Computed values

When Al₃As₂Sb (#44) (-1% uniaxial strain along [010]) is calculated with DFT-PBEsol, the lowest ω_opt(Γ) (< 0 if imaginary) is 70.02 cm-1.
We ran SevenNet-l3i5 (machine-learned potential) on Ag₂TmB₂C (#139) and found that its cell volume per atom is 14 Å³ per atom.
We ran DFT-HSE06 on Ge2SiN4 (R3m) and found that its computed smallest valence-to-conduction band gap at the same k-point is 3.245 eV.
We ran LAK on a sheet of Sn3Se5S (remark: doubtful) and found that its E_vac − E_CBM is 5.2 eV.
When AlCr₄CuTe₈ (#216) is calculated with DFT-PBE, the E_form is -0.2 eV per atom.
When GaAuS₃ (#9) is calculated with PET-MAD-S 1.6 (machine-learned potential) (remark: without LO-TO splitting), the highest Γ-point phonon frequency is 366 cm-1.
When TaSi (#194) (at 1.5 GPa) is calculated with DFT (LDA), the relative change in volume ΔV/V_0 is -1.098 %.
When TiBiO₃ (#167) is calculated with DFT-PBEsol (remark: without LO-TO splitting), the highest Γ-point phonon frequency is 642 cm-1.
In the lab, CdTe (wurtzite, P63mc) shows a band gap of 1.53 eV (nanostructure, micro-photoluminescence). When hexagonal CdTe (+2% biaxial strain in the (0001) plane) is calculated with HSE06@PBE, the computed band gap is 1.2 eV.
We ran DFT-r2SCAN on Co₂CaO₄ (#59) and found that its cell volume per atom is 11 Å³ per atom.
When TlCsHBr (#99) is calculated with DFT-PBE, the one-third of the trace of the high-frequency dielectric tensor is 3.586.
When GaCoNa₂O₄ (#164) is calculated with GW (G0W0 from PBE), the computed smallest valence-to-conduction band gap at the same k-point is 1.986 eV.
When ZrVS₄ (#10) is calculated with DFT-PBE, the DOS near E_F (about ±0.2 eV) is 0.484 states/eV per atom, the spin polarization ratio near the Fermi energy is 86.68 % and the largest local spin magnetic moment μ_spin is 1.278 μ_B.
Measurements on unstrained GaSb (cubic, F-43m) find a density of 5.61 g/cm³. When zinc-blende GaSb (F-43m) (-1.6% uniaxial strain along [001]) is calculated with DFT-PBEsol, the crystal density is 5.603 g/cc, the average nearest-neighbor distance ⟨d_NN⟩ is 2.642 angstrom, the minimum distance from Ga to its nearest neighbors is 2.642 angstrom, the longest Ga–X distance (X = first-shell neighbor) is 2.642 angstrom and the average transverse strain is 0.532 %.
We ran MACE-MPA-0 (machine-learned potential) on PbIr₃ (#221) and found that its E_form is 0.4 eV per atom.
We ran PBE0@PBE on GeSi₅N₈ (#166) and found that its computed smallest valence-to-conduction band gap at the same k-point is 4.455 eV.
We ran DFT-PBEsol on a sheet of Sn3V2O8 and found that its computed band gap is 2.2 eV.
As measured, FeB (Pnma) has a formation enthalpy of -71.13 kJ/mol (298 K). When beta-FeB (#62) (spins ferromagnetic) is calculated with DFT (LDA), the E_form is -0.5 eV per atom.
We ran MACE-MPA-0 (machine-learned potential) on Y2TaNbO8 (C2) and found that its Hill shear modulus is 62.59 GPa, its Young's modulus (Voigt–Reuss–Hill average) is 163.6 GPa, its Poisson's ratio (Hill) is 0.307, its speed of sound (longitudinal, polycrystalline) is 5.978 km s⁻¹, its transverse elastic wave velocity in the polycrystal is 3.155 km s⁻¹ and its Debye temperature from elastic constants is 449.4 K.
When CsGeI₂Br (#47) (+0.8% biaxial strain in the (001) plane) is calculated with DFT-PBEsol, the cell volume per atom is 38 Å³ per atom.
When Ga₂TeSe (#164) (+3.6% biaxial strain in the (0001) plane) is calculated with PET-OMAD-S+D3(BJ) (machine-learned potential), the strain energy is 19.19 meV atom⁻¹ and the mean in-plane stress σ_∥ (positive = tensile) is 3.120 GPa.
When BiLa₂CaO₆ (#148) is calculated with DFT-PBE, the cell volume per atom is 17 Å³ per atom.
When SnZrPb₂O₆ (#87) (at 8 GPa) is calculated with DFT (LDA), the cell volume per atom is 13 Å³ per atom.
We ran BLYP on VNbTi₂N₄ (#160) (+3% biaxial strain in the (10-10) plane, other dimensions held) and found that its DOS near E_F (about ±0.2 eV) is 0.558 states/eV per atom.
In the lab, ZnTe (F-43m) shows a shear modulus of 23 GPa (polycrystal, 298 K) and a Young's modulus of 61.1 GPa. We ran PBE+D3 on wurtzite ZnTe (P63mc) and found that its Hill shear modulus is 22.98 GPa, its Young's modulus (Voigt–Reuss–Hill average) is 59.62 GPa, its elastic tensor component C11 is 81.95 GPa, its elastic tensor component C12 is 36.87 GPa and its elastic tensor component C13 is 26.22 GPa.
We ran r2SCAN+SOC on Ag₁₇La₂ (#166) (remark: doubtful: it includes the strain energy of another functional's geometry) and found that its E_form is -0.1 eV per atom.
When Ge2CO6 (C2) is calculated with DFT-PBEsol, the computed band gap is 3.7 eV.
In the lab, unstrained BaMnSb2 (I4/mmm) shows a = 4.53, c = 24.34 Å (diffraction). When BaMnSb2 (I4/mmm) (+1.2% biaxial strain in the (001) plane) is calculated with DFT-PBE (remark: not the ground state), the lattice constant a is 4.537 angstrom, the crystal density is 5.804 g/cc and the average nearest-neighbor distance ⟨d_NN⟩ is 3.076 angstrom.
When Al8Te4Se3S (P3m1) (-1.2% biaxial strain in the (0001) plane) is calculated with PBE+D3(BJ), the average electron effective mass is 0.56 m₀.
We ran MACE-MPA-0 (machine-learned potential) on Ta3CN2 (Amm2) and found that its cell volume per atom is 12 Å³ per atom.
When ZrHfO₄ (#7) (at 5 GPa) is calculated with DFT-PBEsol, the relative change in volume ΔV/V_0 is -3.045 %.
In the lab, unstrained NaS (R-3m) shows a volume of 26.23 Å³/atom (diffraction). When β-NaS (+0.5% uniaxial strain along [0001]) is calculated with DFT-PBE, the cell volume per atom is 23 Å³ per atom.